Calculated properties

orthorhombic W2MoO9 (Cmmm), [001] axis strained uniaxially by +0.75% / DFT-PBEsol / strain energy: 1.324 meV/atom / uniaxial stress (+ tensile, − compressive): 4.103 GPa
rhombohedral Al2PAs (R3m) / DFT (LDA) / transverse sound velocity vt of the polycrystalline aggregate: 3.824 km/s / ΘD (elastic): 457.8 K
TaNbC2 (Cm), -0.5% uniaxial strain along [001] / DFT-r2SCAN / DOS within ~0.4 eV of EF: 0.316 states/eV per atom
cubic PZT 50/50 (Fm-3m) / WC / harmonic mean of the directional hole effective masses: 0.449 m0
L12 Ni3Fe / DFT-PBE / elastic constant C12: 156.3 GPa / elastic constant C44: 135.2 GPa / largest local magnetic moment (spin contribution): 2.909 Bohr magnetons / VRH Poisson's ratio: 0.286 / vL (polycrystal): 6.165 km/s / transverse sound velocity vt of the polycrystalline aggregate: 3.376 km/s [expt.: C12 = 148 GPa (298 K), C44 = 124 GPa (298 K), ordered moment = 2.97 μB (for Fe, neutron diffraction)]
Sr5Ge3H (I4/mcm), on the lattice of Ca5Ge3H / DFT-PBE / nearest-neighbor distance averaged over all atoms: 2.578 Å / mean radius of the first coordination shell around the strontium site: 2.754 Å
breithauptite (NiSb) (P63/mmc), started as P63/mmc / DFT-PBEsol / ΘD (elastic): 328.0 K
orthorhombic Pb2FeNbO6 (Pmm2), spins antiparallel between neighbouring (100) planes / B3LYP / largest local magnetic moment (spin contribution): 4.062 Bohr magnetons [expt.: PbFe0.5Nb0.5O3 (alloy, rhombohedral perovskite, R3): ordered moment = 0.8 μB (polycrystal, for Fe, 77 K, neutron diffraction)]
rhombohedral cobalt aluminide (R-3m) / EAM (force field) (remark: doubtful: it relaxed to a cell whose proportions differ from the given one's by over 8%) / atomic volume: 14 A^3/atom
YGa2BN4 (P3m1), on the lattice of ScGa2BN4 / DFT-r2SCAN / nearest-neighbor distance averaged over all atoms: 1.799 Å / ⟨dNN⟩ (Y site, 4-fold coordination): 2.104 Å
glaserite-type K3NaCr2O8, under 6 GPa pressure / DFT-r2SCAN / volume strain εV: -11.65 %
VW2NbS8 (P3m1), +1.5% biaxial strain in the (0001) plane / PBE+D3(BJ) / magnetic moment: 0.1 μ_B/atom
CaZnO2 (R3m) / DFT-PBEsol / harmonic mean of the directional hole effective masses: 1.448 m0 / G_VRH: 16.63 GPa / VRH Young's modulus: 47.26 GPa / elastic constant C11: 140.0 GPa / elastic constant C12: 80.52 GPa
hexagonal Cd4Ga2O7 (P6_3/mmc) / SevenNet-l3i5 (machine-learned potential) / bulk modulus B: 122 GPa
monoclinic SiGe3O8 (C2), [100] axis strained uniaxially by +1% / CHGNet 0.3.0 (machine-learned potential) / atomic volume: 15 A^3/atom
orthorhombic Fe3CoPt4Ni4 (Pmm2) / DFT-PBE / calculated band gap Eg: 0.0 eV
Hf3ZrMoWN6 (R3), -1.2% biaxial strain in the (0001) plane / DFT-PBEsol / calculated band gap Eg: 0.0 eV
PbGe7 (Pmm2) / DFT-PBE / DOS within ~0.2 eV of EF: 0.085 states/eV per atom
cubic Ti3AlB (Pm-3m), [110] axis strained uniaxially by -2.4% / DFT-PBE / volumetric mass density: 3.923 g/cm3 / nearest-neighbor distance averaged over all atoms: 2.288 Å / shortest Ti–neighbor distance in the first coordination shell: 2.119 Å / longest Ti–neighbour distance in the first coordination sphere: 2.139 Å / mean lateral strain ε_lat: 0.542 %
orthorhombic silver arsenide (Pmm2), (001) plane strained biaxially by -2% / DFT-r2SCAN / atomic volume: 18 A^3/atom
tetragonal CaFeO2 (P4/mmm) / HSEsol / largest local magnetic moment (spin contribution): 3.304 Bohr magnetons
rhombohedral Li4In2GaAs (R-3m) / DFT-PBEsol / a-axis length: 4.591 Å / unit-cell edge length c: 22.66 Å / volumetric mass density: 4.842 g/cm3 / nearest-neighbor distance averaged over all atoms: 2.732 Å / shortest As–neighbor distance in the first coordination shell: 2.670 Å / longest As–neighbour distance in the first coordination sphere: 2.780 Å
orthorhombic NbSiO4 (Cmmm) / DFT (LDA) / volumetric mass density: 5.407 g/cm3 / nearest-neighbor distance averaged over all atoms: 1.812 Å / a-axis length: 6.372 Å / b: 6.489 Å / unit-cell edge length c: 2.748 Å / ⟨dNN⟩ (Nb site, 6-fold coordination): 2.024 Å
In2GeS (R3m) / DFT-PBEsol (remark: doubtful: it includes the strain energy of another functional's geometry) / formation energy from the elements: -0.1 eV/atom